Simulation summary

Crystal & Space group & Case & Theory & Remark & Result & experimental value \\
\hline
NbNi & #123 & - & DFT-PBEsol & - & volume 13.7 Å³ per atom & - \\
Co7Rh & #225 & +4.5% biaxial strain in (001), no Poisson relaxation & DFT-PBEsol & - & density of states within about 0.2 eV of the Fermi level 1.283 states/eV per atom; spin polarisation near the Fermi level -71.44 %; largest spin moment on one atom 1.824 μB; magnetocrystalline anisotropy (positive for an easy axis) -0.057 meV/atom; magnetocrystalline anisotropy per volume (positive for an easy axis) -0.770 MJ/m³; orbital moment of the most magnetic element 0.085 μB & - \\
Fe2PdTi3 & #123 & - & DFT (LDA) & - & volume 13.0 Å³ per atom & - \\
CrFe3 & #194 & - & DFT-PBEsol & - & density 8.969 g/cm³; mean distance to the nearest neighbour 2.412 Å; lattice constant a 4.897 Å; lattice constant c 3.914 Å; mean distance from the Fe site to its 12 nearest neighbours 2.431 Å & - \\
GaRhV3W3 & #146 & - & MS2 & - & density of states within about 0.2 eV of the Fermi level 1.239 states/eV per atom & - \\
BaClSe & #12 & with the lattice vectors of BaSCl & DFT-r2SCAN & - & electron effective mass 1.11 electron masses & - \\
NaAgI6 & P-1 & - & PET-OMAD-S (machine-learned potential) & - & lowest optical phonon at the zone centre (negative if imaginary) 21.18 cm⁻¹ & - \\
Cl4GeMn & #12 & - & r2SCAN-L & - & largest spin moment on one atom 4.509 μB & - \\
Ag3HfNaS4 & #215 & - & DFT-PBEsol & - & theoretical band gap 1.32 eV & - \\
Co4Ni5 & #139 & - & DFT-r2SCAN & doubtful: it includes the strain energy of another functional's geometry & formation energy -0.01 eV per atom & - \\
Bi2S3SbSc6 & #12 & - & DFT-PBEsol & - & density of states within about 0.4 eV of the Fermi level 0.537 states/eV per atom & - \\
Cu4Sb2Sc & #136 & - & DFT (LDA) & - & density of states within about 0.4 eV of the Fermi level 0.371 states/eV per atom & - \\
FeNiO8Sb2 & #65 & - & DFT-r2SCAN & doubtful & density of states within about 0.4 eV of the Fermi level 0.288 states/eV per atom; spin polarisation near the Fermi level -9.34 %; largest spin moment on one atom 2.378 μB & - \\
elemental iron (Fe) & #225 & strained +1.2% in shear between [001] and [110] & DFT-r2SCAN & - & density of states within about 0.2 eV of the Fermi level 0.781 states/eV per atom; mean Fermi velocity 4.029 10⁵ m/s; spin polarisation near the Fermi level -68.58 %; largest spin moment on one atom 2.561 μB; energy relative to the unstrained cell 296.8 meV/atom & unstrained Fe (γ (fcc), Fm-3m): ordered moment 0.7 μB (for Fe, approximate, metastable γ-Fe at low temperature) \\
NbPdSi & Pnma & +1% uniaxial strain along [100] & DFT-r2SCAN & - & lattice constant a 6.529 Å; lattice constant b 3.731 Å; lattice constant c 7.445 Å; density 8.329 g/cm³; mean distance to the nearest neighbour 2.511 Å; shortest distance from Si to its first shell of neighbours 2.417 Å & NbPdSi (Pnma): a = 6.43, b = 3.767, c = 7.444 Å (Guinier powder X-ray diffraction, on the paper's own axes) \\
SrIrNiBiSb & P4/nmm & - & PET-OMat-S (machine-learned potential) & - & volume 22.4 Å³ per atom & - \\
ReCl6 & P-31m & - & PBEsol+SOC & - & theoretical band gap 0.00 eV & - \\
AlTe6Y3 & #148 & under 4 GPa & evGW@r2SCAN & - & theoretical smallest direct gap 1.899 eV & - \\
Ta2Mn3Au & P63/mmc & - & DFT-PBEsol & - & bulk modulus 262 GPa & - \\
BaSn2Te3 & #164 & P3m1 ordering, 33% unlike pairs & DFT-r2SCAN & - & formation energy -0.83 eV per atom & - \\
CoNi3Pt4Si4 & #6 & ε_biax = +3% in the (001) plane & DFT-r2SCAN & - & longest distance from Ni to its first shell of neighbours 2.851 Å; strain normal to the (001) plane -2.977 % & - \\
In3Au2Co2Sb3 & P3m1 & - & optPBE-vdW & - & density of states within about 0.2 eV of the Fermi level 0.636 states/eV per atom & - \\
ordered Sr0.2Ca0.8Ag & #123 & +1% biaxial strain in (001), no Poisson relaxation & optB88-vdW & doubtful & density of states within about 0.2 eV of the Fermi level 0.708 states/eV per atom & - \\
CaCuLaSSe2 & #63 & - & DFT-PBEsol & - & lowest optical phonon at the zone centre (negative if imaginary) 55.60 cm⁻¹ & - \\
thiogallate-type cadmium aluminum selenide & - & ε_biax = +0.8% in the (001) plane & DFT-r2SCAN & - & strain normal to the (001) plane -0.956 % & - \\
AgCs2F6Rh & #225 & - & WC & - & electron effective mass 0.95 electron masses & - \\
Ag2GeNaSi & #107 & - & PET-OMat-S (machine-learned potential) & - & bulk modulus 53 GPa & - \\
ZnMnO2F2 & Cmmm & - & DFT-r2SCAN & - & density of states within about 0.2 eV of the Fermi level 0.421 states/eV per atom; spin polarisation near the Fermi level 92.53 %; largest spin moment on one atom 2.886 μB & - \\
Be3Mg3Se5Te & #156 & - & DFT-r2SCAN & - & electron effective mass 0.39 electron masses & - \\
N5Sc4Y & #166 & +2% axial strain in the [1-100] direction & MACE-MPA-0 (machine-learned potential) & - & volume 12.3 Å³ per atom & - \\
AsGaN3Sc3 & #156 & with the lattice vectors of GaIn3N3As & SevenNet-l3i5 (machine-learned potential) & - & elastic constant C44 24.51 GPa; Poisson's ratio (Hill average) 0.372 & - \\
YAg2Al2 & I4/mmm & - & PET-MAD-S 1.6 (machine-learned potential) & - & volume 19.9 Å³ per atom & - \\